crystal, space group, functional, atomic volume [Å^3/atom], experiment
LiCuAg2Cl4, #121, PET-OMAD-S (machine-learned potential), 22.1, -
ZrSi3S8, #164, rVV10, 19.9, -
BaIrAlO6, #149, r2SCAN+D3(BJ), 14.0, -
K2PbW2O8, R-3m, r2SCAN meta-GGA, 16.9, -
La3NbO7, #63, DFT (PBEsol), 14.6, volume = 15.01 Å³/atom (diffraction)
Al2Se3, #44, PET-OMat-S (machine-learned potential), 26.2, Al2Se3 (Cc): volume = 24.63 Å³/atom (diffraction)
In2Te3, #167, r2SCAN meta-GGA, 32.8, In2Te3 (F-43m): volume = 35.18 Å³/atom (diffraction)
Cu3AsSe4, #31, DFT (PBEsol), 20.9, -
monoclinic AlNbO4, #12, HSE06 hybrid DFT, 11.7, -
Fe3Al2Si, #194, r2SCAN meta-GGA, 12.4, -
BaPbAl4O8, Pm, DFT (PBEsol), 14.5, -
Sc2Hf3ZrAl6, Imm2, PET-OMAD-S (machine-learned potential), 18.6, -
Sc3Se2S2, C2/m, PET-OMAD-S (machine-learned potential), 20.4, -
CoMg4Zn4, P-6, r2SCAN meta-GGA, 16.3, -
Cu2AlGaO4, Imm2, SevenNet-l3i5 (machine-learned potential), 10.8, -
ScIn3Ga4O12, #12, HSE06 hybrid DFT, 11.4, -
laurionite-type SrHOI, -, MACE-MPA-0 (machine-learned potential), 23.7, -
Cs4PdPtTe4, C2/m, BLYP, 42.9, -
TaNb3Ru, #8, DFT (PBEsol), 16.6, -
V3Pt5, Amm2, r2SCAN meta-GGA, 14.4, -
ZrPtZn, #189, PET-MAD-S 1.6 (machine-learned potential), 17.3, -
Sr3CaAu6Ag2, F222, r2SCAN meta-GGA, 24.9, -
CaTi2In2Ga2, #44, r2SCAN+SOC, 20.0, -
NiCu4Al5, #123, r2SCAN+rVV10, 12.6, -
SrCo2P4, #139, MACE-MPA-0 (machine-learned potential), 16.6, -
Al2SnTe, I-42d, r2SCAN meta-GGA, 30.3, -
Cr6N2AsP, I-42m, PET-OMat-S (machine-learned potential), 10.9, -
TiAgCuGa, F-43m, DFT (PBEsol), 14.6, -
Cu3SbTe4, #121, DFT (PBEsol), 27.2, -
Ta3TiV6W2, #160, r2SCAN meta-GGA, 15.4, -
Sn2Si4CGe5, #146, r2SCAN meta-GGA, 21.2, -
GeSb2SeTe3, #6, r2SCAN+rVV10, 29.9, -